HSE06 with spin-orbit coupling gives orthorhombic Ca2Si (Pnma) an excess of the least direct gap over the band gap by HSE06 with spin-orbit coupling of 0.00 eV and a narrowing of HSE06's band gap by spin-orbit coupling of 0.00 eV.
linear response in r2SCAN gives tetragonal La5AcIn2 (I4/mmm, tetragonal) an electron-phonon coupling λ in r2SCAN of 2.69.
scattering in proportion to the density of states in r2SCAN with spin-orbit coupling gives rhombohedral antimony tritelluride (R-3m, rhombohedral) (temperature: 600, doping: 21) a Seebeck coefficient with 10²¹ electrons per cm³ at 600 K, with scattering in proportion to the density of states of -2 μV/K and a Seebeck coefficient with 10²¹ holes per cm³ at 600 K, with scattering in proportion to the density of states of -6 μV/K.
an independent-particle absorption spectrum (r2SCAN, shifted to HSE06's gap) predicts that orthorhombic K2PdH2 (Fdd2, orthorhombic) (gap: HSE06, wavelength: 589, thickness: 500) has a calculated height of the onset of absorption above the band gap of 0.11 eV, a refractive index at 589 nm of 2.37 and a birefringence at 589 nm of 0.780.
r2SCAN+rVV10 predicts that tetragonal K3BeF5 (I4/mcm, tetragonal) has a net moment of 0.00 μB per atom.
PBE predicts that rhombohedral LiBeB3N4 (R3m, rhombohedral) has a density of 1.87 g/cm³, an energy above competing phases of 36 meV/atom and a cohesive energy of 6.11 eV/atom.
r2SCAN gives ZrOsP (Pnma) an energy of formation of -1.03 eV per atom.
HSE06 gives double perovskite Ba2LuNbO6 an energy of formation of -3.21 eV per atom.
r2SCAN+rVV10 predicts that monoclinic LiInSi2As4 (Pc, monoclinic) has a density of 4.36 g/cm³, an energy above competing phases of 5 meV/atom and a cohesive energy of 3.57 eV/atom.
r2SCAN+rVV10 with independent particles and HSE06's gap predicts that RbNbS2 (R3m) (gap: HSE06, wavelength: 589, thickness: 500) has an electronic permittivity by independent particles of 10.49.
r2SCAN+rVV10 gives InSiHS (P-3m1) a holes' distance to the next band at their edge of 0.00 eV, an electrons' least distance to the next band, among the states near their edge of 1.33 eV, a holes' least distance to the next band, among the states near their edge of 0.00 eV, a distance from the electrons' edge to the other spin's of 0.00 eV, a distance from the holes' edge to the other spin's of 0.00 eV and a mean hole mass within the layers of 0.34 mₑ.
r2SCAN predicts that trigonal SrMg2Sb2 (P-3m1, trigonal) has an energy of formation of -0.94 eV per atom.
DD-RSH-CAM with spin-orbit coupling predicts that AgBiSCl2 (Cmcm) has a calculated band gap of 2.10 eV.
phonons alone in PBEsol, at 300 K predicts that trigonal Ti2NbGaB4 (P3m1, trigonal) has a mean free path of electrons at 300 K of 12.5 nm.
r2SCAN predicts that monoclinic RuSiP (P21/c, monoclinic) has a net moment of 0.00 μB per atom.
r2SCAN+rVV10 gives cubic Zn3As2O3Cl6 (I-43m, cubic) an energy of formation of -1.32 eV per atom.
r2SCAN gives Sr4LaRh6P6 (Im-3m) a density of 6.71 g/cm³, an energy above competing phases of 207 meV/atom, a cohesive energy of 4.75 eV/atom and a states at Fermi level of 0.29 per eV per atom.
optB86b-vdW predicts that NH4(Cl2)2Cl (I-42m) has a volume of 19.2 Å³ per atom.
rev-vdW-DF2 gives tetragonal PtI2Br2 (I4/mmm, tetragonal) a net moment of 0.00 μB per atom.
HSE06 predicts that hexagonal tungstic oxide (P63cm, hexagonal) has a calculated band gap of 3.30 eV. Measurements on WO3 (monoclinic, P21/c) find a band gap of 2.8 eV.
PBEsol, at 300 K with vibrations predicts that Heusler AgAuZn2 has a volume at 300 K with vibrations by PBEsol of 15.49 Å³ per atom. In the lab, it shows a volume of 15.60 Å³/atom (diffraction).
r2SCAN+rVV10, for the best-conducting or the mean polarisation predicts that rhombohedral K2Cu5P3 (R3m, rhombohedral) has an energy of the lowest plasmon for the best-conducting or the mean polarisation of 1.63 eV.
an independent-particle absorption spectrum (r2SCAN, shifted to HSE06's gap) predicts that monoclinic NbSe2Br2 (C2/m, monoclinic) (remark: by direct transitions alone, 0.11 eV above the indirect gap) has a photon energy at which absorption reaches 1 per μm of 1.59 eV.
r2SCAN+D4 gives trigonal HfAs2Se2 (P-3m1, trigonal) a net moment of 0.00 μB per atom.